{"compound": "CsLuSSe", "space_group": "R3m, rhombohedral", "method": "SCAN", "calculated smallest direct gap [eV]": 2.768}
{"compound": "ordered Mg0.5Zn0.5S", "space_group": "P3m1, trigonal", "system": "+3% [1-100] uniaxial strain", "method": "vdW-DF-cx", "calculated smallest direct gap [eV]": 2.379}
{"compound": "BaAsO3", "space_group": "R3m", "method": "LDA", "calculated smallest direct gap [eV]": 1.547}
{"compound": "Ba3As2P", "space_group": "P-62m, hexagonal", "method": "r²SCAN", "calculated smallest direct gap [eV]": 0.750}
{"compound": "In3P2As", "space_group": "Pmm2, orthorhombic", "method": "mBJ", "calculated smallest direct gap [eV]": 1.133}
{"compound": "ordered In0.4Ga0.6As0.8Sb0.2", "space_group": "R3m, rhombohedral", "method": "PBE0", "calculated smallest direct gap [eV]": 0.507}
{"compound": "wurtzite ZnTe", "space_group": "P63mc", "system": "+3.38% shear strain between [1-100] and [11-20]", "method": "PBEsol", "calculated smallest direct gap [eV]": 1.176, "measured": "ZnTe (P63mc): band gap 2.3 eV (nanostructure, micro-photoluminescence of single nanowires at room temperature)"}
{"compound": "ordered Cd0.5Zn0.5Te", "space_group": "I-42d, tetragonal", "method": "evGW0@PBEsol", "calculated smallest direct gap [eV]": 1.758}
{"compound": "BeTe", "space_group": "F-43m, cubic", "method": "DD-r2SCANH", "calculated smallest direct gap [eV]": 4.814, "measured": "smallest direct gap 4.1 eV (298 K)"}
{"compound": "wurtzite BN", "system": "-1.2% [11-20] uniaxial strain", "method": "mBJ", "calculated smallest direct gap [eV]": 9.711, "measured": "BN (hexagonal (layered), P63/mmc): smallest direct gap 6.42 eV (film, 300 K, photocurrent excitation spectroscopy)"}
{"compound": "Zn2VN3", "space_group": "Cmc2_1, orthorhombic", "method": "HSE06", "calculated smallest direct gap [eV]": 2.530, "measured": "Zn2VN3 (alloy, P63mc): band gap 2.15 eV (film, optical transmittance edge)"}
{"compound": "B1 YN", "system": "(001) biaxial strain, ε = +1.5%", "method": "HISS", "calculated smallest direct gap [eV]": 2.124, "energy relative to the unstrained cell [meV/atom]": 7.532, "mean in-plane stress, positive in tension [GPa]": 5.351, "measured": "unstrained YN (Fm-3m): smallest direct gap 1.45 eV (powder, optical absorption edge)"}
{"compound": "chalcopyrite InGaP2", "space_group": "I-42d", "method": "HSE06", "calculated smallest direct gap [eV]": 1.997, "measured": "Ga0.5In0.5P (alloy, F-43m): band gap 1.98 eV"}
{"compound": "MgZn2Te3", "space_group": "Cmc2_1, orthorhombic", "method": "DSH", "calculated smallest direct gap [eV]": 2.999}
{"compound": "BeGeN2", "space_group": "I-42d, tetragonal", "system": "(001) biaxial strain, ε = +2.4%", "method": "LDA", "calculated smallest direct gap [eV]": 2.867, "measured": "unstrained BeGeN2 (Pmc21): band gap 4.9 eV (powder, diffuse reflectance)"}
{"compound": "K5AuI4", "space_group": "I4/mmm, tetragonal", "method": "HSE06", "calculated smallest direct gap [eV]": 3.631}
{"compound": "Th3P4-type Hf3N4", "system": "+1.5% [110] uniaxial strain", "method": "TASK", "calculated smallest direct gap [eV]": 1.704, "measured": "unstrained Hf3N4 (I-43d): band gap 1.8 eV (at an unstated temperature, by x-ray absorption and emission)"}
{"compound": "Cd2Zn3Se5", "space_group": "R3m", "method": "TASK", "calculated smallest direct gap [eV]": 2.188}
{"compound": "LiInTe2", "space_group": "P-3m1, trigonal", "system": "-0.75% [11-20] uniaxial strain", "method": "HSE06", "calculated smallest direct gap [eV]": 1.484, "energy relative to the unstrained cell [meV/atom]": 0.260, "uniaxial stress, positive in tension [GPa]": -0.416, "measured": "unstrained LiInTe2 (tetragonal, I-42d): band gap 1.5 eV (direct)"}
{"compound": "Se2S", "space_group": "C2, monoclinic", "system": "(010) biaxial strain, ε = -1.2%", "method": "HSE06+D3(BJ)", "calculated smallest direct gap [eV]": 2.466}
{"compound": "CsScGeBr3Cl3", "space_group": "P1", "system": "on the lattice of RbScGeBr3Cl3", "method": "PBEsol", "calculated smallest direct gap [eV]": 2.824}
{"compound": "ordered AgGa0.5In0.5O2", "space_group": "P-3m1, trigonal", "method": "PBEsol0", "calculated smallest direct gap [eV]": 3.373}
{"compound": "ordered Si0.5Ge0.5O2", "space_group": "P1, triclinic", "method": "LAK", "calculated smallest direct gap [eV]": 5.266}
{"compound": "ordered In0.4Al0.6As", "space_group": "I-4m2, tetragonal", "method": "LDA+SOC", "calculated smallest direct gap [eV]": 0.607}
{"compound": "ordered Cd0.8Hg0.2S0.6Se0.4", "space_group": "Imm2, orthorhombic", "method": "GLLB-SC", "calculated smallest direct gap [eV]": 1.287}
{"compound": "Sc2B2AlN5", "space_group": "R3m", "method": "HISS", "calculated smallest direct gap [eV]": 3.193}
{"compound": "orthorhombic LaYO3", "system": "(001) biaxial strain, ε = -1.2%", "method": "r²SCAN", "calculated smallest direct gap [eV]": 4.998}
{"compound": "c-Zr3N4", "space_group": "I-43d, cubic", "system": "(001) biaxial strain, ε = -2%", "method": "LDA", "calculated smallest direct gap [eV]": 0.516, "measured": "unstrained Zr3N4 (cubic Th3P4 type, I-43d): band gap 1.6 eV (direct; spectroscopy combined with theory, soft X-ray spectroscopy)"}
{"compound": "KS", "space_group": "P-6m2, hexagonal", "method": "HSE06", "calculated smallest direct gap [eV]": 2.935}
{"compound": "Be3MgSeTe3", "space_group": "R3m, rhombohedral", "method": "RS-DDH", "calculated smallest direct gap [eV]": 2.605}
{"compound": "corundum-type Ga2O3", "method": "HSE06", "calculated smallest direct gap [eV]": 4.874, "measured": "smallest direct gap 5.32 eV (corundum)"}
{"compound": "Ga2S3", "space_group": "Fddd, orthorhombic", "method": "DD-r2SCANH", "calculated smallest direct gap [eV]": 1.792, "measured": "Ga2S3 (monoclinic, Cc): band gap 3.05 eV (single crystal, 300 K, thermoreflectance)"}